{"compound": "Ga2PAs", "space_group": "P3m1", "system": "In substituting for Ga (site 1 of 6), 1 in 18", "method": "DFT (PBEsol)", "lattice constant a [Å]": 3.925, "c lattice constant [Å]": 19.45, "average distance from the dopant site to its 4 nearest neighbors [Å]": 2.571, "change in cell volume per atom [%]": 1.276}
{"compound": "Ge1 N4 Sn1 Zn2", "space_group": "Pc, No. 7", "system": "C atom occupying a N lattice site (C_{N}) (site 3 of 4), 12.5% C substitution", "method": "DFT (PBE)", "lattice constant a [Å]": 5.448, "b-axis lattice constant [Å]": 6.687, "c lattice constant [Å]": 5.692, "average distance from the dopant site to its 4 nearest neighbors [Å]": 2.066, "change in cell volume per atom [%]": 1.027}
{"compound": "Nb3VSe8", "space_group": "P3m1", "method": "PBE+D3(BJ)", "lattice constant a [Å]": 3.399, "c lattice constant [Å]": 24.32}
{"compound": "Bi2 Pt1", "space_group": "I4/mmm, No. 139", "method": "DFT (PBEsol)", "lattice constant a [Å]": 3.397, "c lattice constant [Å]": 12.65, "density ρ [g cm⁻³]": 13.95, "average nearest-neighbor distance [Å]": 2.959, "shortest interatomic distance [Å]": 2.959, "expt.": "Bi2 Pt1 (pyrite, Pa-3): density 13.526 g/cm³ (298 K)"}
{"compound": "Ga1 Li1 S2", "space_group": "P-3m1, No. 164", "method": "DFT (PBEsol)", "lattice constant a [Å]": 3.515, "c lattice constant [Å]": 6.024}
{"compound": "Al1 Ga1 P2", "space_group": "Pmn21, No. 31", "system": "Cd atom occupying a Ga lattice site (Cd_{Ga}), +1.5% equibiaxial strain parallel to (001), Cd doping level 12.5%", "method": "DFT (PBEsol)", "lattice constant a [Å]": 3.916, "b-axis lattice constant [Å]": 7.831, "c lattice constant [Å]": 5.410, "average distance from the dopant site to its 4 nearest neighbors [Å]": 2.506, "change in cell volume per atom [%]": 0.712}
{"compound": "Cu1 Fe1 O1 Se1", "space_group": "P3m1, No. 156", "system": "Cl atom occupying a Se lattice site (Cl_{Se}), 11.1% Cl substitution", "method": "DFT (PBE)", "remark": "not the ground state", "lattice constant a [Å]": 3.479, "c lattice constant [Å]": 5.985, "average distance from the dopant site to its 4 nearest neighbors [Å]": 2.533, "change in cell volume per atom [%]": -0.123}
{"compound": "Pd2 Si2 Th1", "space_group": "I4/mmm, No. 139", "system": "Ni atom occupying a Pd lattice site (Ni_{Pd}), 1 in every 10 substituted", "method": "DFT (r2SCAN)", "lattice constant a [Å]": 4.208, "c lattice constant [Å]": 9.961, "average distance from the dopant site to its 4 nearest neighbors [Å]": 2.381, "change in cell volume per atom [%]": -1.069}
{"compound": "Te", "space_group": "C2, No. 5", "method": "DFT-LDA", "lattice constant a [Å]": 7.369, "b-axis lattice constant [Å]": 4.256, "c lattice constant [Å]": 5.913, "density ρ [g cm⁻³]": 6.856, "average nearest-neighbor distance [Å]": 2.893, "average nearest-neighbor distance around Te (CN = 2) [Å]": 2.894, "expt.": "Te (hcp): density 6240 kg/m³"}
{"compound": "MoP", "space_group": "P3m1", "system": "under +2.4% of biaxial strain in the (0001) plane", "method": "DFT (PBEsol)", "lattice constant a [Å]": 3.285, "c lattice constant [Å]": 3.122}
{"compound": "Ge1 Si1", "space_group": "R3m, No. 160", "system": "P atom occupying a Si lattice site (P_{Si}) (next to 1 Ge and 3 Si), +0.5% (0001) biaxial strain ({111} of the parent cubic lattice), 25% P-doped", "method": "DFT (PBEsol)", "lattice constant a [Å]": 7.875, "c lattice constant [Å]": 9.451, "average distance from the dopant site to its 4 nearest neighbors [Å]": 2.368, "change in cell volume per atom [%]": -1.382}
{"compound": "Ba3 O9 Ti2 Zr1", "space_group": "Amm2, No. 38", "system": "P atom occupying an O lattice site (P_{O}) (next to 2 Ti), 5.56% P substitution", "method": "DFT (PBE)", "lattice constant a [Å]": 12.60, "b-axis lattice constant [Å]": 5.914, "c lattice constant [Å]": 5.986, "average distance from the dopant site to its 2 nearest neighbors [Å]": 2.407, "change in cell volume per atom [%]": 4.894}
{"compound": "Mg2Ag", "space_group": "I4/mmm", "system": "In substituting for Mg, 1 in 18", "method": "DFT (r2SCAN)", "remark": "doubtful: the k-mesh, or the interpolation on it, may be too coarse", "lattice constant a [Å]": 3.380, "c lattice constant [Å]": 10.12, "average distance from the dopant site to its 14 nearest neighbors [Å]": 3.165, "change in cell volume per atom [%]": 0.201}
{"compound": "Zr2Rh4AlPb", "space_group": "R-3m", "method": "DFT (PBEsol)", "lattice constant a [Å]": 4.478, "c lattice constant [Å]": 22.79}
{"compound": "Y2Nb2N4SeS", "space_group": "P-6m2", "system": "C substituting for N (3-fold site), 25% C", "method": "DFT (PBEsol)", "lattice constant a [Å]": 3.684, "c lattice constant [Å]": 12.88, "average distance from the dopant site to its 3 nearest neighbors [Å]": 2.130, "change in cell volume per atom [%]": 1.697}
{"compound": "ZrPt2Se3Te3", "space_group": "Cm", "system": "In substituting for Pt (6-fold site), 25% In", "method": "rev-vdW-DF2", "lattice constant a [Å]": 13.72, "b-axis lattice constant [Å]": 3.901, "c lattice constant [Å]": 8.727, "average distance from the dopant site to its 6 nearest neighbors [Å]": 2.884, "change in cell volume per atom [%]": 3.216}
{"compound": "face-centered cubic In", "system": "Hg on a lattice site (Hg_{In}), 1 in every 27 substituted", "method": "DFT-LDA", "lattice constant a [Å]": 4.610, "average distance from the dopant site to its 12 nearest neighbors [Å]": 3.245, "change in cell volume per atom [%]": -0.380}
{"compound": "HfTe2", "space_group": "P-3m1", "system": "Bi substituting for Hf, 1 in 9", "method": "PBE+D3(BJ)", "lattice constant a [Å]": 3.964, "c lattice constant [Å]": 6.507, "average distance from the dopant site to its 6 nearest neighbors [Å]": 3.048, "change in cell volume per atom [%]": 3.365}
{"compound": "Sn3PbSe4", "space_group": "Pm-3m", "system": "Na substituting for Pb, 1 in 4", "method": "DFT (r2SCAN)", "lattice constant a [Å]": 6.023, "change in cell volume per atom [%]": -1.295}
{"compound": "cubic perovskite SrFeO3", "space_group": "Pm-3m, No. 221", "system": "La atom occupying a Sr lattice site (La_{Sr}), 25% La substitution", "method": "DFT (PBE)", "lattice constant a [Å]": 3.854, "average distance from the dopant site to its 12 nearest neighbors [Å]": 2.687}
{"compound": "Al3 Ga1 N4", "space_group": "Pm, No. 6", "system": "Cd atom occupying an Al lattice site (Cd_{Al}) (site 1 of 3), 1 in every 12 substituted", "method": "DFT (r2SCAN)", "lattice constant a [Å]": 5.061, "b-axis lattice constant [Å]": 3.161, "c lattice constant [Å]": 5.480, "average distance from the dopant site to its 4 nearest neighbors [Å]": 2.182, "change in cell volume per atom [%]": 2.923}
{"compound": "Ga1 In1 O6 Zn3", "space_group": "R3m, No. 160", "system": "Ge atom occupying an In lattice site (Ge_{In}), 1 in every 4 substituted", "method": "DFT (PBE)", "lattice constant a [Å]": 3.323, "c lattice constant [Å]": 42.02, "average distance from the dopant site to its 6 nearest neighbors [Å]": 2.015, "change in cell volume per atom [%]": -0.994}
{"compound": "Hf1 S4 Zr1", "space_group": "P-3m1, No. 164", "system": "As atom occupying a S lattice site (As_{S}) (next to 3 Zr), 1 in every 16 substituted", "method": "rev-vdW-DF2", "lattice constant a [Å]": 3.630, "c lattice constant [Å]": 11.58, "average distance from the dopant site to its 3 nearest neighbors [Å]": 2.707, "change in cell volume per atom [%]": -0.605}
{"compound": "Al1 In1 O3", "space_group": "C2/m, No. 12", "method": "DFT (PBEsol)", "lattice constant a [Å]": 12.83, "b-axis lattice constant [Å]": 3.168, "c lattice constant [Å]": 5.912, "density ρ [g cm⁻³]": 5.350, "average nearest-neighbor distance [Å]": 1.842, "lattice parameter β (conventional cell) [deg]": 101.2}
{"compound": "S1 Se1 Sn1", "space_group": "P3m1, No. 156", "system": "In atom occupying a Sn lattice site (In_{Sn}) (site 5 of 5), 6.67% In substitution", "method": "r2SCAN+D3(BJ)", "lattice constant a [Å]": 3.735, "c lattice constant [Å]": 30.51, "average distance from the dopant site to its 6 nearest neighbors [Å]": 2.726, "change in cell volume per atom [%]": -0.079}
{"compound": "rock-salt YN", "space_group": "Fm-3m", "method": "DFT (r2SCAN)", "lattice constant a [Å]": 4.896, "density ρ [g cm⁻³]": 5.824, "average nearest-neighbor distance [Å]": 2.448, "average nearest-neighbor distance around Y (CN = 6) [Å]": 2.448, "expt.": "a = 4.894 Å (powder), density 5.89 g/cm³ (X-ray density)"}
{"compound": "β-Si3N4", "system": "C atom occupying a N lattice site (C_{N}) (site 2 of 2), 12.5% C substitution", "method": "DFT (PBEsol)", "lattice constant a [Å]": 7.653, "c lattice constant [Å]": 2.949, "average distance from the dopant site to its 3 nearest neighbors [Å]": 1.799, "change in cell volume per atom [%]": 2.654}
{"compound": "Al4 Co1 Ni3", "space_group": "R-3m, No. 166", "system": "Mn atom occupying a Co lattice site (Mn_{Co}), 1 in every 4 substituted", "method": "DFT (PBEsol)", "lattice constant a [Å]": 4.037, "c lattice constant [Å]": 19.83, "average distance from the dopant site to its 8 nearest neighbors [Å]": 2.472, "change in cell volume per atom [%]": 0.346}
{"compound": "RbAgF3", "space_group": "I4/mcm", "system": "K substituting for Rb, 1 in 6", "method": "DFT (PBEsol)", "lattice constant a [Å]": 6.150, "c lattice constant [Å]": 8.639, "average distance from the dopant site to its 12 nearest neighbors [Å]": 3.047, "change in cell volume per atom [%]": -0.398}
{"compound": "In2 S3", "space_group": "R-3c, No. 167", "system": "Pb atom occupying an In lattice site (Pb_{In}), 1 in every 12 substituted", "method": "DFT (PBE)", "lattice constant a [Å]": 6.690, "c lattice constant [Å]": 17.98, "average distance from the dopant site to its 6 nearest neighbors [Å]": 2.819, "change in cell volume per atom [%]": 1.877}
{"compound": "InGaPAs", "space_group": "R3m", "method": "DFT (PBE)", "lattice constant a [Å]": 4.141, "c lattice constant [Å]": 20.28}
{"compound": "WMo3Se2Te6", "space_group": "Pm", "method": "PBE+D3(BJ)", "lattice constant a [Å]": 6.220, "b-axis lattice constant [Å]": 3.425, "c lattice constant [Å]": 13.16, "density ρ [g cm⁻³]": 8.283, "average nearest-neighbor distance [Å]": 2.661, "lattice parameter β (conventional cell) [deg]": 93.89}